DFT results

K2CdGeSe4 [I-42m] by PET-OMat-S (machine-learned potential) -> E_form -0.81 eV/atom
LiH2N [P-42_1m] by HSEsol -> theoretical band gap Eg 5.08 eV
TaTi3C2N2 [P-6m2] by r2SCAN -> DOS within ~0.2 eV of EF 0.366 states/eV per atom
NaLi2Se3S6 [Imm2] by PBEsol -> DOS within ~0.4 eV of EF 0.250 states/eV per atom, highest Γ-point phonon frequency of the simulation cell 415.9 1/cm
VNbW2C2 [Pm] by HSE06 (remark: doubtful: it includes the strain energy of another functional's geometry) -> E_form -0.35 eV/atom
SrPdSi3 [I4mm] by PET-OMAD-S (machine-learned potential) -> Voigt–Reuss–Hill shear modulus 42.79 GPa, polycrystalline Young's modulus (Hill) 110.8 GPa, elastic constant C11 129.7 GPa, elastic constant C12 72.58 GPa, elastic constant C13 64.70 GPa, elastic constant C33 143.6 GPa
Hf2V3Co [R-3m], +2% uniaxial strain along [11-20] by HSEsol -> theoretical band gap Eg 0.00 eV
Kr [Pm-3n] by rVV10 (remark: without LO-TO splitting) -> highest optical phonon frequency at Γ 94 1/cm
CaP [C2/m] by r2SCAN -> ⟨dNN⟩ (Ca site, 8-fold coordination) 3.038 Å
Rb2SeBr4 [I4/mmm] by PBEsol -> frequency of the lowest Γ-point optical mode (negative values denote imaginary frequencies) 25.92 1/cm
GaAl4P4Sb [R3m] by PBEsol -> DOS within ~0.2 eV of EF 0.046 states/eV per atom, Voigt–Reuss–Hill shear modulus 39.28 GPa, polycrystalline Young's modulus (Hill) 100.5 GPa, elastic constant C11 132.5 GPa, elastic constant C12 48.97 GPa, elastic constant C13 42.06 GPa
Zr2InAl [P4/mmm] by HISS -> elastic Debye temperature θD 376.6 K
V3AlC2 [P63/mmc] by PET-MAD-S 1.6 (machine-learned potential) -> frequency of the lowest Γ-point optical mode (negative values denote imaginary frequencies) 84.42 1/cm
BaSrZn2Ge2 [P-3m1] by PBEsol (remark: doubtful) -> phonon-limited in-plane resistivity ρab at 300 K 54.61 μΩ·cm, ρph(300 K) along c 290.9 μΩ·cm, dimensionless electron–phonon coupling λel-ph 0.264, electron mean free path at 300 K 7.720 nm
Gd3CuAg2O6 [C2/m] by PBEsol -> Poisson's ratio from the Hill-averaged bulk and shear moduli 0.384, speed of sound (longitudinal, polycrystalline) 4.653 km/s, transverse elastic wave velocity in the polycrystal 2.017 km/s, elastic Debye temperature θD 266.7 K
Sb4TeSe5 [Cm] by r²SCAN+D3(BJ) -> volume 28.1 Å^3/atom
PdTe2 [Pnnm], on the lattice of NiTe2 by PBEsol -> frequency of the lowest Γ-point optical mode (negative values denote imaginary frequencies) -26.38 1/cm
Pt7Ni [Fm-3m], +1% biaxial strain in the (001) plane by WC -> DOS within ~0.2 eV of EF 1.728 states/eV per atom, spin polarisation near the Fermi level -26.74 %, maximum local spin moment 0.949 μ_B
TaSe2 [R-3m] by optPBE-vdW (remark: without LO-TO splitting) -> highest optical phonon frequency at Γ 255 1/cm
Hf2NiSn3 [R-3m], on the lattice of Hf2NiAl3 by HSE06 (remark: without LO-TO splitting) -> highest optical phonon frequency at Γ 394 1/cm
Rb3Cr3Se5S [Cm] by LDA (remark: doubtful: it includes the strain energy of another functional's geometry) -> E_mix (ref. RbCrSe2 and RbCrS2, both R3m) 2.458 meV atom⁻¹
PtNb2S4Se2 [C2/m] by HSE06+D3(BJ) -> theoretical band gap Eg 0.00 eV
NaPbIrH6 [F-43m] by r²SCAN+rVV10 (remark: doubtful) -> harmonic average of the effective mass of holes over crystal directions 2.154 m_0
InTeS [Cmcm], at 3 GPa by HISS -> frequency of the lowest Γ-point optical mode (negative values denote imaginary frequencies) -59.93 1/cm
PbGeTe4 [I422], +1% biaxial strain in the (001) plane, other dimensions held by r2SCAN -> frequency of the lowest Γ-point optical mode (negative values denote imaginary frequencies) -115.8 1/cm
BeInAlSeS3 [P1] by mBEEF (remark: doubtful) -> harmonic average of the effective mass of holes over crystal directions 1.896 m_0
Al2Te5 [Cmc2_1], +2% biaxial strain in the (001) plane by rVV10 -> strain energy Es 4.150 meV atom⁻¹, mean in-plane stress (negative in compression) 0.948 GPa
Sn2PbSi5 [P-42m], -2.25% uniaxial strain along [001], other dimensions held by PET-MAD-S 1.6 (machine-learned potential) (remark: without LO-TO splitting) -> highest optical phonon frequency at Γ 436 1/cm
BaAu2Si2 [I4/mmm] by PBEsol -> elastic constant C33 142.2 GPa, elastic constant C44 59.52 GPa, Poisson's ratio from the Hill-averaged bulk and shear moduli 0.289, speed of sound (longitudinal, polycrystalline) 3.980 km/s, transverse elastic wave velocity in the polycrystal 2.167 km/s, elastic Debye temperature θD 262.5 K
ZrSiTe [P4/nmm] by HSE06+D3(BJ) (remark: doubtful: it relaxed to a cell whose proportions differ from the given one's by over 8%) -> volume 19.9 Å^3/atom [experimental value: volume = 21.66 Å³/atom (295 K, diffraction)]
MgHfIrIn [F-43m] by rSCAN -> volume 17.6 Å^3/atom
NaRb2TlF6 [R-3] by vdW-DF3-opt1 -> E_form -2.61 eV/atom